Simulation summary

[r2SCAN] Co9AgCu2 [P-1, #2], (001) in-plane biaxial strain of -1.5%, no out-of-plane cell relaxation: magnetic moment per atom = 1.4 μB/atom
[PBEsol] Ag3PSe4 [Pmn21], -1.5% biaxial strain in the (001) plane: direction-averaged hole mass m_h (harmonic mean) = 0.749 m0, ΔE vs. the undeformed cell = 2.927 meV atom⁻¹, mean in-plane normal stress in the tension-positive convention = -1.305 GPa
[r2SCAN+rVV10] C2Cl2FNS [P212121, #19], biaxially strained by +2.4% in the (001) plane: V/N = 20 Å3/atom [experimental value: unstrained C2Cl2FNS (P212121): volume = 20.56 Å³/atom (193 K, diffraction)]
[HSE06] Lu2FeIn [P4/mmm, #123], lattice fixed to that of Sc2FeIn: density of states N(E) averaged over approximately E_F ± 0.2 eV = 0.211 states/eV per atom, mean Fermi speed = 8.750 10⁵ m/s